Simulation summary

Calculations on the lanthanum platinum oxide La₂PtO₄ (I4/mmm, #139) with PBEsol yield a calculated energy band gap of 0.0 eV.

Calculations on a (110) film of MoNiSi (about 10 Å thick (on the ordered crystal's own axes), with Nb for the outermost Mo) with PBE yield a work function φ of 4.4 eV.

With PBE, we obtain for an atomically thin sheet of Sn₂PtS₃Se₃ (Cm, #8) (1-layer) (remark: doubtful) an E_vac − E_VBM of 5.9 eV.

Calculations on the strontium calcium titanium oxide SrCaTi₂O₆ (Fm-3m, #225) with PET-OMat-S+D3(BJ) (machine-learned potential) yield a bulk modulus of 178 GPa.

Calculations on V substituting for Hf (site 2 of 3) in Hf3ZrS7Se (P1) (1 in 6) with PBEsol (remark: doubtful: it includes the strain energy of another functional's geometry) yield a substitution energy E_sub of 2.8 eV.

Calculations on a neutral Te vacancy (V(Te)) (site 4 of 4) in W₃MoSe₄Te₄ (P3m1, #156) (36-atom simulation cell) with HSE06 yield a calculated maximum gap around the Fermi energy of 0.498 eV and a calculated electronic gap between occupied and empty levels of 0.498 eV.

With HSEsol, we obtain for SnGeBi₄Se₈ (Cm, #8) a calculated energy band gap of 0.2 eV.

Calculations on a neutral Ta vacancy (V(Ta)) (next to 4 Si, 7 Ta and 4 Zr) in zirconium tantalum silicide ZrTa₃Si₂ (Pmc2₁, #26) (24-atom simulation cell) with PBE yield a N(E) within ~0.4 eV of EF of 0.567 states/eV per atom.

Calculations on O-site N (N(O)) (3-fold site) in barium calcium titanium oxide BaCaTi₂O₆ (Amm2, #38) (1 out of 18) with PBEsol yield a calculated maximum gap around the Fermi energy of 1.322 eV and a calculated electronic gap between occupied and empty levels of 0.000 eV.

Calculations on Ge₃SSeTe (Cm, #8) with PBE yield a formation enthalpy of -0.2 eV atom⁻¹.

With r²SCAN, we obtain for MnCoFeNi5 (P4/mmm) a magnetic moment of 1.5 μ_B/atom.

Calculations on the titanium vanadium oxide TiV₃O₈ (Immm, #71) with PBE yield a N(E) within ~0.4 eV of EF of 0.489 states/eV per atom, an electron spin polarization in an energy window around EF of 89.05 % and a largest atomic spin magnetic moment of 0.806 μ_B.

With PBE, we obtain for a neutral S vacancy (V(S)) (5-fold site) in covellite cupric sulfide (36-atom simulation cell) a N(E) within ~0.4 eV of EF of 0.375 states/eV per atom.

Calculations on Mg₆SiGe₂ (Immm, #71) with MACE-MPA-0+D3(BJ) (machine-learned potential) yield a bulk modulus of 58 GPa.

Calculations on an atomically thin sheet of VSeTe (P-3m1, #164) (thickness of 3 layers) with LDA (remark: doubtful: it includes the strain energy of another functional's geometry) yield a cleavage energy of 0.3 J m-2.

Calculations on the (11-20) surface of Si2CGe (P3m1) (6.9 Å film) with LDA yield an electron affinity χ of 4.5 eV.

Calculations on the (10-11) surface of Rb₂O (dirubidium oxide) (R-3m, #166) (d_slab = 7.3 Å) with PBE yield an electron affinity χ of 1.5 eV.

Calculations on a neutral Au vacancy (V(Au)) in L12 Au₃Ag (32-atom simulation cell) with r²SCAN yield an average nearest-neighbor outward relaxation at the defect site of -0.050 Å and a max. displacement of host atoms of 0.066 Å.

With r²SCAN, we obtain for Lu₃ScGa₂Al₂O₁₂ (R3, #146) an electron effective mass of 0.46 m₀.

Calculations on the (101) surface of BaCu2As2 (I4/mmm) (3.9 Å film) with PBE (remark: doubtful: it includes the strain energy of another functional's geometry) yield a surface energy of 0.6 J m-2.

Calculations on a neutral Ni vacancy (site 2 of 2) in MgNiO2 (C2/m) (24-atom cell) with PBE (remark: doubtful) yield a calculated electronic gap between occupied and empty levels of 0.173 eV.

With PBEsol, we obtain for the (11-20) surface of ordered Mg₀.₅Zn₀.₅O (P3m1, #156) (d_slab = 4.9 Å) a calculated lowest direct band-gap energy E_dir of 2.281 eV. In experiments on Mg0.5Zn0.5O (alloy, P63mc), the band gap is 4.5 eV (film).

Calculations on the (11-20) surface of barium calcium antimonide BaCa₂Sb₂ (P-3m1, #164) (d_slab = 5.1 Å) with HSE06@PBE yield a calculated lowest direct band-gap energy E_dir of 1.939 eV.

Calculations on a neutral Ta vacancy (V(Ta)) in tantalum molybdenum selenide TaMoSe₄ (P-6m2, #187) (pure-element reservoirs, 24-atom supercell) with LDA (remark: doubtful: it includes the strain energy of another functional's geometry) yield an energy of formation of 3.9 eV.

Calculations on an atomically thin sheet of H₄SnN₂F₂ (C2/m, #12) (1-layer) with HSE06@PBE yield an electron affinity χ of 1.9 eV.

Calculations on the (11-20) surface of Li₂Mg₄CoAu intermetallic (R-3m, #166) (d_slab = 4.5 Å) with PBEsol yield a nearest-neighbor distance averaged over all atoms of 2.625 Å, a film thickness (nucleus to nucleus) of 2.692 Å and a min. internuclear distance of 2.496 Å.

With MACE-MPA-0+D3(BJ) (machine-learned potential), we obtain for an atomically thin sheet of BiSb₃Se₃Te₃ (Cm, #8) (1-layer) a formation enthalpy of -0.2 eV atom⁻¹.

Calculations on Cl substituting for O (next to 1 Al and 2 Ta) in AlTaO4 (Pbcn) (3.12% Cl) with PBE yield a calculated maximum gap around the Fermi energy of 3.231 eV and a calculated electronic gap between occupied and empty levels of 0.000 eV.

Calculations on a neutral C vacancy in zinc-blende HfC (F-43m) (32-atom cell, C-rich) with SevenNet-l3i5 (machine-learned potential) yield an energy of formation of 1.2 eV.

Calculations on the (100) surface of orthorhombic ZnSiN2 (Pna21) (13.1 Å film) with PBEsol yield an E_vac − E_VBM of 5.6 eV.

With PBE, we obtain for the (001) surface of hafnium tin oxide HfSnO₄ (P2₁/c, #14) (d_slab = 5.4 Å) a surface energy of 1.2 J m-2.

With WC, we obtain for ordered In₀.₅Al₀.₅P (P3m1, #156) a directionally averaged hole effective mass (harmonic mean) of 0.299 m₀.